Compound	Space group	System	Method	Remark	Result	observed
(100)-oriented RbKMgH4 surface	I4mm	10.1 Å slab	sX-LDA	doubtful: it includes the strain energy of another functional's geometry	surface energy per unit area 0.43 J/m^2	-
BaSrZrTaO6	F-43m	-	r2SCAN+D3(BJ)-ATM	-	E_form -3.39 eV atom⁻¹	-
SnTe3	P4/nmm	(110) surface, 9.3 Å film	DFT (LDA)	-	average DOS within approximately ±0.2 eV of the Fermi level 0.372 states/eV per atom	-
(100)-oriented Hf2N2Se surface	Immm	5.3 Å slab	DFT (PBEsol)	-	surface energy per unit area 2.02 J/m^2	-
Au2Ag3	C2/m	-	DFT (PBEsol)	-	Debye temperature from elastic constants 203.7 K	-
Hf2NiAsP	P63/mmc	(10-10) surface, 9.8 Å film	hybrid DFT (HSE06)	-	theoretical E_gap 0.00 eV	-
NaTaOCl4	-	neutral Na vacancy in a sheet, 28-atom host supercell, chemical potentials taken from the elemental phases	hybrid DFT (HSE06)	doubtful: it includes the strain energy of another functional's geometry	E_form 5.32 eV	-
InAlO3	Pnma	(100) surface, 5.2 Å film	hybrid DFT (HSE06)	-	mean nearest-neighbour distance 1.889 Å; slab thickness d between the centres of the outermost atoms 4.421 Å; shortest interatomic distance 1.817 Å	-
Ti3TaCoAl5	P4mm	-	PET-OMat-S (machine-learned potential)	-	minimum optical phonon frequency ω_min at the Γ point (imaginary modes negative) 65.99 cm-1	-
ZrTa2Al4	I4/mmm	(101) surface, 4.2 Å film	mTASK	-	electron work function 4.28 eV	-
In2GaBP4	Pm	-	DFT (PBEsol)	-	theoretical widest gap in the density of states around EF 0.264 eV; theoretical ε(lowest unoccupied) − ε(highest occupied) 0.264 eV	-
BaRh2F12	P-1	neutral F vacancy (site 5 of 6), supercell of 30 atoms	PBE0-1/3	doubtful	theoretical widest gap in the density of states around EF 2.711 eV	-
Sr3Cu4Al2	C2/m	(110) surface, 16.0 Å film	DFT (PBEsol)	-	electron work function 2.95 eV	-
YTeBr	Pmmn	freestanding sheet, 2-layer slab	DFT (LDA)	-	cleavage energy Ecl 0.20 J/m^2	-
Ga2Al3Sb2P3	Cm	-	MACE-MPA-0 (machine-learned potential)	-	E_form -0.37 eV atom⁻¹	-
Mg2PtSn	P63/mmc	(0001) surface, 4.2 Å film	DFT (PBEsol)	doubtful	average DOS within approximately ±0.2 eV of the Fermi level 0.369 states/eV per atom	-
Sr2Nb2O7	C2/m	-	DFT (PBEsol)	-	average volume per atom 17.6 Å^3/atom	Sr2Nb2O7 (Cmc21): volume = 13.58 Å³/atom (diffraction)
(001)-oriented TaTi2O6 surface	P42/mnm	8.9 Å slab	BLYP	doubtful: it includes the strain energy of another functional's geometry	surface energy per unit area 0.92 J/m^2	-
β-MgMoO4	-	P atom occupying a Mg lattice site (site 2 of 2), 1-in-4 replacement	PBEsol+DMFT	-	largest lasting magnetic moment of any d shell in the paramagnetic regime 0.428 μ_B; instantaneous d-shell moment (maximum over sites) 1.601 μ_B	-
NbW3Mo6	P21/m	(010) surface, 6.7 Å film	DFT (r2SCAN)	-	electron work function 4.74 eV	-
Sc2I3	C2/m	neutral I vacancy (site 1 of 3), 30-atom cell	HISS	-	theoretical widest gap in the density of states around EF 0.899 eV; theoretical ε(lowest unoccupied) − ε(highest occupied) 0.899 eV; M_tot per cell 1 μ_B; largest atomic spin magnetic moment 0.243 μ_B	-
orthorhombic CaZrO3	Pnma	-	hybrid DFT (HSE06)	-	E_onset (α = 10 μm⁻¹) 5.997 eV; reflectance R at λ = 589 nm 11.21 %; refractive index at a wavelength of 589 nm 2.007; extinction coefficient at 589 nm 0.000; refractive index at a wavelength of 193 nm 2.812; extinction coefficient at 193 nm 0.425	refractive index = 2.05 (orthorhombic perovskite, at 589 nm, least principal value)
HfTiMoNi	P4mm	-	PET-OMat-S (machine-learned potential)	without LO-TO splitting	highest phonon wavenumber at q = 0 (without LO–TO splitting) 264 cm-1	-
YPdAs2	C2/m	-	DFT (r2SCAN)	-	average DOS within approximately ±0.4 eV of the Fermi level 0.605 states/eV per atom	-
(110)-oriented La3Pt3P2 surface	Cmcm	7.8 Å slab	rev-vdW-DF2	-	average DOS within approximately ±0.2 eV of the Fermi level 0.635 states/eV per atom	-
(0001)-oriented Ta5W2 surface	R-3m	13.0 Å slab	r2SCAN+rVV10	-	theoretical E_gap 0.00 eV	-
Ca2Au3InAl2Ga2	I212121	-	DFT (r2SCAN)	-	density ρ 7.839 g/cc; mean nearest-neighbour distance 2.700 Å; unit cell dimension a 6.110 Å; cell length b 6.112 Å; c-axis lattice parameter 22.22 Å; mean Ga–neighbor distance (4 nearest neighbors) 2.632 Å	-
Ru3As2	P-3m1	-	r2SCAN+SOC	-	average DOS within approximately ±0.4 eV of the Fermi level 0.649 states/eV per atom	-
SrCoO2Br	Cmcm	-	HSE03	-	largest atomic spin magnetic moment 1.877 μ_B	-
Ru2PtNiAl4	P4/mmm	(110) surface, 8.5 Å film	DFT (r2SCAN)	-	electron work function 4.90 eV	-
GaAl3N2As2	Pm	Sn substituting for Al (site 1 of 3), 1 in 12	DFT (LDA)	doubtful: it includes the strain energy of another functional's geometry	substitutional energy 2.00 eV	-
TiSi2	P3212	Cd atom occupying a Ti lattice site, 1-in-9 replacement	hybrid DFT (HSE06)	-	substitutional energy 3.84 eV	-